First-principles data

Compound; Symmetry; System; Functional; Remark; Result; lab value
monoclinic HfZrN₂; C2/m, No. 12; -3% uniaxial strain along [001]; GGA-PBE; -; "unit-cell parameter a 12.23 Å; unit-cell edge length b 3.202 Å; lattice parameter c 5.338 Å; mass density 10.52 g cm⁻³; average nearest-neighbour interatomic distance 2.241 Å; shortest N–neighbor distance in the first coordination shell 2.233 Å"; -
trigonal GaScBN₃; P3m1, No. 156; on the lattice of GaAlBN3; r2SCAN meta-GGA; doubtful; hole effective mass m_h* harmonically averaged over directions 0.840 m0; -
tetragonal Tl₂CdSnTe₄; I4̄2m, No. 121; -; DFT-LDA; -; calculated bandgap 0.32 eV; -
CrFeBr6; -; sheet; HSE06 hybrid DFT; "not the ground state; doubtful"; calculated bandgap 2.31 eV; -
zinc blende ZnS; F-43m; -1% biaxial strain in the (001) plane; DFT-LDA; -; atomic volume 18.5 Å3/atom; unstrained ZnS (F-43m): volume 19.84 Å³/atom (diffraction)
RbLuSe2; R-3m; +1.5% uniaxial strain along [0001]; SevenNet-0+D3(BJ) (machine-learned potential); -; minimum optical phonon frequency ω_min at the Γ point (imaginary modes negative) 62.21 cm^-1; -
cubic CsTlCl₃; Fm3̄m, No. 225; -1% uniaxial strain along [110]; DFT-LDA; -; "total energy per atom referenced to zero strain 0.133 meV per atom; longitudinal stress in uniaxial tension (+) or compression (−) -0.130 GPa"; -
tetragonal MgSnS₂; P4mm, No. 99; -; DFT-LDA; doubtful; minimum optical phonon frequency ω_min at the Γ point (imaginary modes negative) 72.89 cm^-1; -